First-principles data

When Ti4InAlO2 (P-6m2) (-0.8% biaxial strain in the (10-10) plane) is calculated with PBE, the density of states within about 0.2 eV of the Fermi level is 0.641 states/eV per atom, the energy relative to the unstrained cell is 1.576 meV/atom and the mean in-plane stress, positive in tension is -2.200 GPa.
We ran PBE on an isolated sheet of As₂SeS₂ and found that its calculated band gap is 2.0 eV.
When FeAl₃Co₄ (P4/mmm, tetragonal) is calculated with PW91, the density of states within about 0.2 eV of the Fermi level is 0.388 states/eV per atom, the spin polarisation near the Fermi level is 52.45 % and the largest spin moment on one atom is 2.817 μB.
When Ti₈C₅ (R3̄m, rhombohedral) (-1.5% uniaxial strain parallel to [0001]) is calculated with PBE, the volume is 12 Å³/atom.
When tetragonal perovskite TiBaO₃ (under biaxial strain of +3% in the (110) plane, other dimensions fixed) is calculated with rigid-ion Morse (force field) (remark: doubtful), the energy relative to the unstrained cell is 26.44 meV/atom and the mean in-plane stress, positive in tension is 10.23 GPa.
We ran PBE on ordered AlSb₀.₂₅P₀.₂₅As₀.₅ (Pm, monoclinic) and found that its volume is 24 Å³/atom.
When SnMnCaO₄ (Imma, orthorhombic) (+1% uniaxial strain parallel to [100]) is calculated with MACE-MPA-0 (machine-learned potential), the energy relative to the unstrained cell is 0.507 meV/atom and the uniaxial stress, positive in tension is 1.131 GPa.
When Si5C3Ge2 (I-4m2) (at 6 GPa) is calculated with WC (remark: doubtful: the k-mesh, or the interpolation on it, may be too coarse), the density of states within about 0.2 eV of the Fermi level is 0.165 states/eV per atom.
When InGaAl2O6 (R3) (-3.6% biaxial strain in the (10-10) plane, other dimensions held) is calculated with PBEsol, the energy relative to the unstrained cell is 43.11 meV/atom and the mean in-plane stress, positive in tension is -20.32 GPa.
When AlIn₂PSb₂ (P3m1, trigonal) (in the In₂GaPSb₂ lattice) is calculated with PBE, the mean distance to the nearest neighbour is 2.649 Å and the mean distance from the Al site to its 4 nearest neighbours is 2.699 Å.
We ran HSE06 on Zn₂CuAs₂O₈ (P1̄, triclinic) and found that its net magnetic moment is 0.1 μB/atom.
We ran PBE+U on V₄Y₃GdO₁₆ (C222, orthorhombic) and found that its largest spin moment on one atom is 6.840 μB.
We ran PET-OMat-S (machine-learned potential) on InScYN₃ (P3m1, trigonal) and found that its elastic constant C44 is 75.50 GPa.
When WVTaC₂ (R3m, rhombohedral) (in the HfVWC₂ lattice) is calculated with LDA, the density of states within about 0.2 eV of the Fermi level is 0.652 states/eV per atom.
When NbYCd₂O₆ (Cc, monoclinic) (in the Mg₂YNbO₆ lattice) is calculated with PBE (remark: doubtful), the hole mass (harmonic mean over directions) is 3.584 m_e.
When Zn₂MgO₃ (P3m1, trigonal) (biaxial ε∥ = +1.5%, (0001) plane) is calculated with SevenNet-l3i5 (machine-learned potential), the volume is 13 Å³/atom.
When a sheet of BiAsSe2Te (on the lattice of BiSbSe2Te) is calculated with PBE, the calculated smallest direct gap is 0.809 eV.
We ran PBE on WRe (R-3m) (at 16 GPa) and found that its density of states within about 0.2 eV of the Fermi level is 0.861 states/eV per atom and its enthalpy relative to the CsCl type structure is 153.3 meV/atom.
When Al₂NiTa (I4̄m2, tetragonal) (+2% uniaxial strain parallel to [110]) is calculated with EAM (force field) (remark: doubtful: it relaxed to a cell whose proportions differ from the given one's by over 8%), the volume is 15 Å³/atom.
In experiments on BN (F-43m), the volume is 5.91 Å³/atom (diffraction). We ran vdW-DF-cx on w-BN (P6₃mc, hexagonal) and found that its volume is 6 Å³/atom.
We ran MACE-MPA-0 (machine-learned potential) on GeSi₂O₆ (C222, orthorhombic) and found that its volume is 15 Å³/atom.
When Al₂IrTi (I4/mmm, tetragonal) is calculated with LDA (remark: doubtful: it includes the strain energy of another functional's geometry), the formation energy is -0.6 eV/atom.
When B3 ZnO (biaxial ε∥ = -0.5%, (111) plane) is calculated with LDA+U, the energy relative to the unstrained cell is 0.605 meV/atom and the mean in-plane stress, positive in tension is -1.491 GPa.
We ran PET-OMat-S (machine-learned potential) on SnPbSSe (Pmm2, orthorhombic) and found that its formation energy is -0.5 eV/atom.